Simulation summary

We ran PET-OMat-S+D3(BJ) (machine-learned potential) on zirconium disulfide [P6$_{3}$mc, no. 186] (ε_[0001] = +3.6%, uniaxial) and found that its volume is 22.8 Å³ per atom.

When Sc3Au2Sn3 [P-62m] is calculated with DFT-PBEsol, the volume is 20.7 Å³ per atom.

We ran DFT-HSE06 on Pt$_{2}$CuAl [Pmmm, no. 47] and found that its volume is 13.8 Å³ per atom.

We ran DFT-PBEsol on CoRhPt$_{4}$Al$_{6}$ [I4/mmm, no. 139] and found that its volume is 13.7 Å³ per atom.

We ran r2SCAN+rVV10 on Pb2NiN2 [Fmmm] and found that its volume is 17.5 Å³ per atom.

We ran r2SCAN+D3(BJ)-ATM on BeMg3Te4 [P-43m] and found that its volume is 30.3 Å³ per atom.

We ran TM on LiRh$_{2}$In [Fm$\bar{3}$m, no. 225] and found that its volume is 14.6 Å³ per atom.

We ran MS0 on ordered Mg$_{0.75}$Hg$_{0.25}$S [P$\bar{4}$3m, no. 215] and found that its volume is 23.4 Å³ per atom.

We ran DFT-r2SCAN on barium zincate [Cmcm, no. 63] and found that its volume is 15.5 Å³ per atom. Measurements on BaZnO2 (P3121) find a volume of 16.84 Å³/atom (diffraction).

We ran AM05 on rock salt strontium selenide [Fm$\bar{3}$m, no. 225] (biaxial ε$_{∥}$ = -2.4%, (001) plane) and found that its volume is 28.9 Å³ per atom. Experiment gives unstrained SrSe (Fm-3m) a volume of 30.23 Å³/atom (diffraction).

When wurtzite silicon carbide (ε_[11$\bar{2}$0] = +1%, uniaxial) is calculated with GFN1-xTB (tight binding), the volume is 11.4 Å³ per atom. In the lab, unstrained SiC (P63mc) shows a volume of 10.34 Å³/atom (diffraction).

We ran optB88-vdW on BaSrHf2O6 [R3] (at 2.5 GPa) and found that its volume is 15.3 Å³ per atom.

When WRu$_{2}$Cu [Pmmm, no. 47] is calculated with PET-MAD-S 1.6 (machine-learned potential), the volume is 13.7 Å³ per atom.

When omega-phase titanium (ε_[1$\bar{1}$00] = -2.4%, uniaxial) is calculated with SG4, the volume is 16.3 Å³ per atom. In the lab, unstrained Ti (P63/mmc) shows a volume of 17.66 Å³/atom (diffraction).

We ran DFT-PBEsol on Sc$_{3}$HgGa$_{2}$ [P4/mmm, no. 123] and found that its volume is 19.0 Å³ per atom.

When Rb$_{3}$NaAuICl$_{2}$ [Pm, no. 6] is calculated with DFT-HSE06, the volume is 38.3 Å³ per atom.